kamiokite (Mo$_3$Fe$_2$O$_8$); DFT-LDA; Fe spin magnetic moment m$_s$ 3.10 Bohr magnetons; Mo spin magnetic moment m$_s$ 0.05 Bohr magnetons; vs expt.: ordered moment = 4.6 μB (for Fe, 4.2 K, neutron powder diffraction)
ZrSiS (space group No. 129); HSE06+D3; unit-cell parameter a 3.497 Å; length of lattice vector c 7.919 Å; vs expt.: a = 3.55, c = 8.07 Å (PbFCl type, X-ray diffraction)